Simulation summary

Calculations on CsInHgSe2 in Cmme with MACE-MPA-0 (machine-learned potential) yield a mean atomic volume of 39.7 Å3/atom.

Calculations on SiF4 in C2/c (-1% biaxial strain in the (001) plane) with rVV10 yield a mean atomic volume of 13.7 Å3/atom. In the lab, unstrained SiF4 (I-43m) shows a volume of 15.83 Å³/atom (diffraction).

Calculations on NbV4Rh in F-43m with optPBE-vdW yield a mean atomic volume of 14.5 Å3/atom.

With PET-OMAD-S (machine-learned potential), we obtain for Hf2CS MAX phase a mean atomic volume of 14.5 Å3/atom.